First-principles data

Task: estimate the HSE06 result for PtGeSi [F-43m].
Answer: enthalpy of formation -0.01 eV atom⁻¹

Task: estimate the N12 result for LaLuScAg3 [I4/mmm] (remark: doubtful: it includes the strain energy of another functional's geometry).
Answer: enthalpy of formation -0.20 eV atom⁻¹

Q: What does r²SCAN give for Hf3TiS8 [R-3m] (remark: doubtful: the cell and its end members may not have kept one structure)?
A: The ΔH_mix relative to TiS₂ (Fd3̄m) and HfS₂ (Fd3̄m) is 8.001 meV atom⁻¹.

Task: estimate the PET-OMat-S (machine-learned potential) result for NbV₃Ni₄ [I4mm, tetragonal].
Answer: enthalpy of formation -0.14 eV atom⁻¹

Task: estimate the r2SCAN+rVV10 result for SrCuAsF [P4/nmm, tetragonal].
Answer: density of states within about 0.2 eV of the Fermi energy 0.352 states/eV per atom

Q: What does r²SCAN give for ordered Ba₀.₅Sr₀.₅Pb₂Te₃ [C2/m, monoclinic] (-1.2% uniaxial strain along [010])?
A: The longest center-to-vertex distance in the Pb coordination polyhedron is 3.361 Å and the mean transverse strain ε_trans is 0.389 %.

Q: What does r²SCAN give for CuInPbTe3Se [P1] (on the lattice of CuInSnTe3Se)?
A: The softest optical mode frequency at q = 0 (negative if unstable) is 42.59 1/cm.

Task: estimate the SevenNet-0 (machine-learned potential) result for HfPt5Al [P4/mmm].
Answer: softest optical mode frequency at q = 0 (negative if unstable) 65.06 1/cm

Task: estimate the HSE06 result for rhombohedral antimony (+3% biaxial strain in the (10-10) plane, other dimensions held).
Answer: density of states within about 0.2 eV of the Fermi energy 0.046 states/eV per atom, ΔE vs. the undeformed cell 14.13 meV atom⁻¹ and average in-plane normal stress (+ tensile, − compressive) 2.270 GPa

Q: What does PET-OMAD-S (machine-learned potential) give for MgCu₂GeTeSe₃ [Cm, monoclinic]?
A: The VRH shear modulus G is 20.33 GPa, the Young's modulus E in the Hill approximation is 54.56 GPa, the highest phonon frequency at q = 0 for the cell used in the calculation is 278.1 1/cm, the ΔH_mix relative to MgCu₂GeSe₄ (I4̄2m) and MgCu₂GeTe₄ (I4̄2m) is 6.846 meV atom⁻¹, the Poisson's ratio (Voigt–Reuss–Hill average) is 0.342 and the longitudinal sound velocity v_l (polycrystalline) is 4.042 km/s.

Q: What does N12 give for TiNbMoZn [P4mm] (-3% uniaxial strain along [001], other dimensions held)?
A: The density of states within about 0.2 eV of the Fermi energy is 0.807 states/eV per atom, the mean Fermi speed is 2.959 10⁵ m/s, the ΔE vs. the undeformed cell is 11.28 meV atom⁻¹ and the uniaxial stress (+ tensile, − compressive) is -7.062 GPa.

Q: What does optB88-vdW give for tantalum monoxide (TaO) [P4/nmm, tetragonal]?
A: The density of states within about 0.2 eV of the Fermi energy is 0.640 states/eV per atom and the mean Fermi speed is 4.032 10⁵ m/s.

Q: What does PBEsol give for MgCdZnSe₃ [R3m, rhombohedral]?
A: The mean atomic volume is 25.5 Å³ per atom.

Task: estimate the r2SCAN+D3(BJ) result for CsNaSe [P-6m2].
Answer: calculated direct band gap 2.195 eV

Task: estimate the PBEsol result for ScZr3 [Pmm2] (on the lattice of YZr3) (remark: doubtful: the average over energy may be far from the value at the Fermi level itself, and can even change the other way).
Answer: density of states within about 0.2 eV of the Fermi energy 1.007 states/eV per atom and mean Fermi speed 2.349 10⁵ m/s

Measurements on unstrained LiZnP (F-43m) find an electron mobility of 5.7 cm²/(V s) and a hole mobility of 25 cm²/(V s).
Q: What does PBEsol on HSE06 bands with spin–orbit coupling give for Nowotny–Juza lithium zinc phosphide (-2% biaxial strain in the (111) plane)?
A: The directionally averaged electron mobility at 300 K is 262.9 cm²/Vs, the 300 K electron mobility averaged within the strain plane is 264.1 cm²/Vs, the electron drift mobility at 300 K, perpendicular to the strain plane is 260.4 cm²/Vs, the hole mobility at 300 K averaged over x, y and z is 182.1 cm²/Vs, the μ_p (∥ strained plane, avg., 300 K) is 231.4 cm²/Vs and the hole mobility perpendicular to the strained plane at 300 K is 83.64 cm²/Vs.

Task: estimate the LDA result for CsHF [C2/m, monoclinic] (-1.5% uniaxial strain along [100]) (remark: doubtful: it relaxed to a cell whose proportions differ from the given one's by over 8%).
Answer: mean atomic volume 19.9 Å³ per atom

Task: estimate the r²SCAN result for ordered Cd₀.₂₅Zn₀.₇₅Se₀.₇₅Te₀.₂₅ [P3m1, trigonal] (+0.75% uniaxial strain along [11-20]).
Answer: mean atomic volume 25.7 Å³ per atom

Q: What does HSEsol give for Hf2Zr3VN6 [P-62m]?
A: The density of states within about 0.4 eV of the Fermi energy is 0.211 states/eV per atom, the spin polarization near E_F is 4.83 % and the maximum site-projected spin moment is 1.495 μ_B.

Q: What does HSE06 give for strontium scandate (SrSc₂O₄) [Ama2, orthorhombic] (+1% biaxial strain in the (010) plane, other dimensions held)?
A: The calculated direct band gap is 4.992 eV.

Q: What does optB88-vdW give for ordered Na₀.₅Li₀.₅AuPbTe₂ [P2, monoclinic]?
A: The calculated band gap E_g is 0.59 eV.

Q: What does PET-OMat-S (machine-learned potential) give for La₂Zn₂Sn [Immm, orthorhombic] (remark: without LO-TO splitting)?
A: The ω_max(Γ) is 169 1/cm.

Q: What does GAM give for calcium trisulfide (CaS₃) [Aea2, orthorhombic] (-1.5% biaxial strain in the (001) plane) (remark: without LO-TO splitting)?
A: The ω_max(Γ) is 542 1/cm.

Task: estimate the r²SCAN result for TaNbSiC₃ [P3m1, trigonal] (on the lattice of TaCrSiC3).
Answer: density of states within about 0.2 eV of the Fermi energy 0.391 states/eV per atom

As measured, unstrained SrWO4 (I41/a) has a = 5.417, c = 11.951 Å (powder, diffraction). As measured, unstrained SrWO4 (scheelite, I41/a) has a density of 6.354 g/cm³.
Task: estimate the r²SCAN result for scheelite SrWO4 [I41/a] (-0.75% uniaxial strain along [110]).
Answer: unit cell dimension c 11.96 Å, theoretical density 6.349 g/cm³, mean nearest-neighbour (NN) spacing 1.917 Å, shortest W–X distance (X in the first shell) 1.784 Å, longest center-to-vertex distance in the W coordination polyhedron 1.786 Å and mean transverse strain ε_trans 0.227 %

Task: estimate the r²SCAN result for RbAuSe₂ [P4/mbm, tetragonal].
Answer: average high-frequency dielectric constant 6.702 and n_avg (long-wavelength limit, mean over directions) 2.589

Task: estimate the TM result for SrY₂Al₉ [R3̄m, rhombohedral].
Answer: density of states within about 0.4 eV of the Fermi energy 0.458 states/eV per atom

Task: estimate the MS0 result for BaSr₂SnO [P4/mmm, tetragonal].
Answer: mean atomic volume 29.4 Å³ per atom

Task: estimate the PET-MAD-S 1.6 (machine-learned potential) result for Ca₃SiO [Imma, orthorhombic].
Answer: softest optical mode frequency at q = 0 (negative if unstable) -29.38 1/cm

Q: What does DD-RSH-CAM give for CaSnP₂O₈ [C2/m, monoclinic]?
A: The calculated band gap E_g is 8.12 eV.

Q: What does LDA give for CaGa₃ [Pm3̄m, cubic]?
A: The density of states within about 0.2 eV of the Fermi energy is 0.393 states/eV per atom, the mean Fermi speed is 9.781 10⁵ m/s, the VRH shear modulus G is 39.45 GPa, the Young's modulus E in the Hill approximation is 95.85 GPa, the single-crystal elastic constant C11 is 103.2 GPa and the single-crystal elastic constant C12 is 32.39 GPa.

Q: What does r²SCAN give for Pd₂Cl₅F₃ [Cm, monoclinic]?
A: The highest phonon frequency at q = 0 for the cell used in the calculation is 622.9 1/cm and the ΔH_mix relative to PdF₄ (I41md) and PdCl₄ (I41md) is -2.675 meV atom⁻¹.